Computed values

We ran DFT-r2SCAN on monoclinic Ti2HfMoC4 [P2/m, No. 10] and found that its E_f is -0.8 eV per atom. When MgIn2Cl4 [C2/m] is calculated with optPBE-vdW, the E_f is -1.5 eV per atom. When orthorhombic LaNi2PC [Cmcm, No. 63] is calculated with DFT-PBEsol, the E_f is -0.5 eV per atom. We ran DFT-r2SCAN on TiAlSe [P4/nmm] and found that its E_f is -0.7 eV per atom. We ran DFT-r2SCAN on monoclinic Ta2Nb2Pt [Cm, No. 8] and found that its E_f is -0.3 eV per atom. We ran SevenNet-0 (machine-learned potential) on Ba2MgSi [Amm2] and found that its E_f is -0.3 eV per atom. We ran DFT-HSE06 on orthorhombic W2CuAl [Pmmm, No. 47] (remark: doubtful: it includes the strain energy of another functional's geometry) and found that its E_f is 0.2 eV per atom. When rhombohedral SrHfP2 [R-3m, No. 166] is calculated with mBEEF, the E_f is -1.3 eV per atom. We ran DFT-r2SCAN on Fe6GaGe [P4/mmm] and found that its E_f is -0.1 eV per atom. When cubic ZrRu3B [Pm-3m, No. 221] is calculated with SevenNet-0 (machine-learned potential), the E_f is -0.5 eV per atom. When TaAu5 [P-62m] is calculated with DFT-r2SCAN, the E_f is 0.0 eV per atom. We ran SevenNet-0 (machine-learned potential) on tetragonal PbSbO2I [I4mm, No. 107] and found that its E_f is -1.1 eV per atom. We ran PET-MAD-S 1.6 (machine-learned potential) on ScTiN2 [R-3m] and found that its E_f is -2.1 eV per atom. When trigonal CrNbWN3 [P3m1, No. 156] is calculated with optB88-vdW (remark: not the ground state; doubtful), the E_f is -0.7 eV per atom. We ran SevenNet-l3i5 (machine-learned potential) on cubic MgPdNiIn [F-43m, No. 216] and found that its E_f is -0.4 eV per atom. When orthorhombic ordered HfSi0.5Ge0.5 [Amm2, No. 38] is calculated with DFT-PBEsol, the E_f is -0.8 eV per atom. We ran DFT-PBEsol on trigonal BaMgAg2In2 [P-3m1, No. 164] and found that its E_f is -0.3 eV per atom. We ran SCAN on orthorhombic Cu2CdSnS2Se2 [Fmm2, No. 42] (remark: doubtful: it includes the strain energy of another functional's geometry) and found that its E_f is -0.5 eV per atom. We ran DFT-r2SCAN on orthorhombic CaNbO3 [Imma, No. 74] and found that its E_f is -3.0 eV per atom. When zircon-type LuPO4 [I4_1/amd, No. 141] is calculated with DFT-PBEsol, the E_f is -3.1 eV per atom. Experimentally, LuPO4 (I41/amd) has a formation enthalpy of -1956 kJ/mol, or -3.378 eV/atom (powder, 298.15 K, oxide-melt solution calorimetry). We ran DFT (LDA) on Zr4N2SbS [P-6m2] and found that its E_f is -1.7 eV per atom. When Ti3TaO7 [C2221] is calculated with DFT-PBEsol, the E_f is -2.8 eV per atom. When monoclinic ScWN3 [Pm, No. 6] is calculated with RPA@r²SCAN (remark: doubtful: it includes the strain energy of another functional's geometry), the E_f is -0.9 eV per atom. When Cu2ZnSiS3Se [Cm] is calculated with DFT-r2SCAN, the E_f is -0.6 eV per atom.